Computed values

crystal  symmetry  expt.  theory  result
hexagonal TmPdIn  P-62m, no. 189  -  GGA-PBE  density 10.03 g/cm³; energy above competing phases -35 meV/atom; states at Fermi level 0.76 per eV per atom
tetragonal Ag2Fe3O2F7  P4/mmm, no. 123  -  r2SCAN+U  largest atomic moment 3.92 μB; magnetisation 0.00 T; lead of parallel spins over the best other order -210.5 meV per magnetic atom
rhombohedral CdZn2InTe4  R3m, no. 160  -  r2SCAN+rVV10  states at Fermi level 0.123 per eV per atom
tetragonal Cs4FeO4  P4_2/n, no. 86  -  GGA-PBE  volume 27 Å³/atom
Sr2InO3Br  P4/nmm  -  DD-r2SCANH with spin-orbit coupling  computed band gap 4.9 eV
orthorhombic CoSi2O5  Cccm, no. 66  -  r2SCAN+U  volume 15 Å³/atom
cubic HfTaReNi  F-43m, no. 216  -  r2SCAN meta-GGA  density 15.67 g/cm³; cohesive energy 6.95 eV/atom; states at Fermi level 0.883 per eV per atom
triclinic Li2NiMoO4  P-1, no. 2  -  r2SCAN+U  largest atomic moment 1.66 μB; magnetisation 0.00 T; lead of parallel spins over the best other order -56 meV per magnetic atom
Th2Pt2In  Cmmm  -  r2SCAN meta-GGA  density 13.03 g/cm³; energy above competing phases 80 meV/atom; cohesive energy 6.25 eV/atom; states at Fermi level 0.73 per eV per atom
rhombohedral DyRh3IrPb  R3m, no. 160  -  r2SCAN meta-GGA  volume 17 Å³/atom
orthorhombic RaSnSe2S  Pnma, no. 62  -  r2SCAN+rVV10  formation energy -1.2 eV/atom
rhombohedral CsBrF2  R-3m, no. 166  -  r2SCAN+rVV10  formation energy -1.9 eV/atom
tetragonal RbCrO2  I-42d, no. 122  -  r2SCAN+U  largest atomic moment 2.39 μB; magnetisation 0.53 T; size of the spin polarisation at Fermi level 100 %; lead of parallel spins over the best other order 20 meV per magnetic atom
monoclinic NbBr3F6  C2, no. 5  -  HSE06 hybrid DFT  computed least direct gap 3.00 eV
cubic GeI2  Fd-3m, no. 227  GeI2 (P-6m2): volume = 32.94 Å³/atom (diffraction)  r2SCAN meta-GGA  volume 37 Å³/atom
monoclinic Ba5Cd2Sb4O2  C2/m, no. 12  -  GGA-PBE  density 5.97 g/cm³; energy above competing phases -14 meV/atom; cohesive energy 3.49 eV/atom; states at Fermi level 0.02 per eV per atom